When unstrained CaZrO3 (Pm-3m) is measured, the volume is 12.99 Å³/atom (diffraction). With r2SCAN meta-GGA, we obtain for monoclinic calcium zirconium oxide (CaZrO3) (space group #8) (-0.8% biaxial strain in the (010) plane) a volume of 13.0 Å³ per atom.

Calculations on orthorhombic Ti2SiGe (space group #47) (+1.5% biaxial strain in the (001) plane) with PET-MAD-S 1.6 (machine-learned potential) yield an energy relative to the unstrained cell of 4.648 meV/atom and a mean in-plane stress, positive in tension of 3.174 GPa.

Calculations on rhombohedral potassium lithium niobium oxide (KLiNb2O6) (space group #146) with DFT (PBE) yield a density of 4.179 g/cm³, a mean distance to the nearest neighbour of 1.985 Å, a lattice constant a of 5.636 Å and a lattice constant c of 14.21 Å.

Calculations on hexagonal niobium tantalum phosphide (NbTaP2) (space group #187) (-2% uniaxial strain along [1-100]) with DFT (PBE) yield a mean transverse strain of 0.528 %.

With r2SCAN meta-GGA, we obtain for hexagonal PdCu2Sn intermetallic (space group #187) a density of states within about 0.2 eV of the Fermi level of 0.437 states/eV per atom and a mean Fermi velocity of 7.851 10⁵ m/s.

With PBE+rVV10L, we obtain for trigonal titanium tin telluride (TiSn2Te6) (space group #164) an energy of formation of -0.27 eV per atom.

With DFT (PBE), we obtain for monoclinic LaScSi2O7 (space group #5) (on the lattice of LuScSi2O7) a theoretical smallest direct gap of 5.176 eV.

With DFT (PBEsol), we obtain for trigonal lanthanum scandium oxide (LaScO3) (space group #156) (on the lattice of GdScO3) a mean distance to the nearest neighbour of 2.149 Å and a mean distance from the La site to its 7 nearest neighbours of 2.390 Å.

Calculations on tetragonal Si2CGe (space group #115) (-1% biaxial strain in the (001) plane) with GFN1-xTB (tight binding) yield a volume of 16.1 Å³ per atom.

With rev-vdW-DF2, we obtain for HgGeS2 (space group P-6m2) (remark: doubtful: the cell's symmetry or starting geometry may have kept it from a lower structure) a volume of 27.5 Å³ per atom.

Calculations on a sheet of V2O5 (+0.75% biaxial strain in its plane) with DFT (PBE) (remark: doubtful: the result may have an error that comes from the set-up or the analysis) yield a longest distance from V to its first shell of neighbours of 1.876 Å.

With rSCAN, we obtain for rhombohedral SnGe2Sb2Se6 (space group #160) a density of states within about 0.4 eV of the Fermi level of 0.167 states/eV per atom.